| Crystal | Space group | System | Functional | Remark | Result | measured |
|---|---|---|---|---|---|---|
| trigonal ordered Hf$_{0.5}$Zr$_{0.5}$S$_{1.5}$Te$_{0.5}$ | No. 156 | - | DFT-LDA | - | DOS within ~0.2 eV of E$_F$ 0.237 states/eV per atom | - |
| cubic InFe$_7$N$_2$ | No. 225 | (001)-plane biaxial strain: +1.5% | HSE | doubtful | strain energy E$_s$ 3.211 meV/atom; mean in-plane stress (negative in compression) 3.260 GPa | - |
| orthorhombic ordered GeS$_{0.5}$Se$_{0.5}$ | No. 31 | (010)-plane biaxial strain: +1.6% | HSE06@PBE | - | computed band-gap energy 1.66 eV | unstrained GeS0.5Se0.5 (alloy, Pnma): band gap 1.28 eV (optical absorption) |
| tetragonal Ga$_2$IrNb$_5$ | No. 139 | - | optB88-vdW | doubtful: it includes the strain energy of another functional's geometry | formation energy -0.18 eV atom⁻¹ | - |
| orthorhombic IrBa | No. 63 | - | HSE | doubtful: it includes the strain energy of another functional's geometry | formation energy -0.24 eV atom⁻¹ | - |
| rhombohedral Pb$_3$Ge$_{12}$Si | No. 160 | - | PET-MAD-S 1.6 (machine-learned potential) | - | G$_{VRH}$ 27.83 GPa; polycrystalline Young's modulus (Hill) 71.16 GPa; c$_{11}$ 92.03 GPa; c$_{12}$ 33.87 GPa; c$_{13}$ 31.47 GPa; c$_{33}$ 104.8 GPa | - |
| RhCo6Al | P-6m2 | - | PET-OMat-S (machine-learned potential) | - | c$_{44}$ 66.61 GPa; polycrystalline Poisson's ratio ν (Hill average) 0.217; aggregate compressional wave velocity V$_P$ 4.822 km s⁻¹; shear sound speed (polycrystalline) 2.898 km s⁻¹; Debye temperature derived from elastic moduli 423.2 K | - |
| ludlockite Fe$_4$PbAs$_{10}$O$_{22}$ | - | (001)-plane biaxial strain: +0.5% | r²SCAN+rVV10 | not the ground state | volume 14.7 Å³ per atom | unstrained Fe4PbAs10O22 (P-1): volume 15.02 Å³/atom (diffraction) |
| SrZn2Sb2 | P-3m1 | +2.4% uniaxial strain along [1-100], other dimensions held | PET-MAD-S 1.6 (machine-learned potential) | - | strain energy E$_s$ 4.294 meV/atom; uniaxial stress (tension positive) 2.047 GPa | - |
| tetragonal CuPd$_3$Pt$_2$ | No. 123 | - | GGA-PBEsol | without LO-TO splitting | ω$_{max}$(Γ) 237 cm^-1 | - |
| tetragonal SnIrBa | No. 129 | - | AM05 | doubtful: it includes the strain energy of another functional's geometry | formation energy -0.42 eV atom⁻¹ | - |
| C4H10N2S4 | P21/c | +1.5% shear strain between [010] and [001] | HSE06+D3(BJ) | - | CBM effective mass 1.22 m0 | - |